Q: What does HSE06@PBE give for the (10-10) surface of wurtzite CdS [P6_3mc] (film thickness 10.9 Å)?
A: The IP is 6.6 eV.
Experiment gives CdS (P63mc) an ionisation energy of 7.26 eV (photoemission).

Q: What does PW91 give for a sheet of PbHgTe2 [R3m] (3 layers) (remark: doubtful)?
A: The IP is 4.9 eV.

Task: estimate the GGA-PBE result for the (010) surface of orthorhombic BaSrZn2O2S2 [Amm2] (film thickness 3.9 Å).
Answer: IP 4.7 eV

Task: estimate the vdW-DF-C09 result for the (100) surface of tetragonal SrHfO3 (film thickness 11.4 Å).
Answer: IP 5.9 eV